Calculated properties

formula; space group; experiment; functional; result
Ca3Au3In (511) surface; Pnma; -; PBEsol; work function Φ 3.3 eV
ScIn31Te32S16; Cm; -; HSEsol; "theoretical band gap with SOC 1.69 eV; density 5.27 g/cm³; formation energy ΔE_cp relative to the most competing phases 61 meV/atom"
Sc2Mn3Co; Cmcm; -; r2SCAN; ΔE_f -0.2 eV atom⁻¹
Hf14ZrReO32 (010) surface; P1; -; r2SCAN; surface energy per unit area 1.5 J m⁻²
Pb4TiO6; Cc; -; HSE06; net spin moment 0.0 Bohr magnetons per atom
Ga2SiS (110) surface; I-42d; -; HSE06, as a correction to r²SCAN+rVV10; "ionization energy of the lowest-energy surface (HSE06) 5.61 eV; electron affinity (EA) from the HSE06 hybrid functional 3.50 eV"
Au2O3; Fdd2; volume 12.95 Å³/atom (diffraction); r2SCAN; V/N 13 Å³/atom
Mg2CdS3; Cc; -; r²SCAN+rVV10, without spin-orbit coupling, over all directions; average electron effective mass 0.27 m_0